Simulation summary

formula; space group; functional; remark; highest Γ-point phonon frequency [cm-1]; observed
WZ AlAs; -; PBE; without LO-TO splitting; 349; AlAs (zinc blende, F-43m): highest zone-centre phonon 363 cm⁻¹ (Raman)
monoclinic GaAlIn3P5; Cm; MACE-MPA-0 (machine-learned potential); without LO-TO splitting; 402; -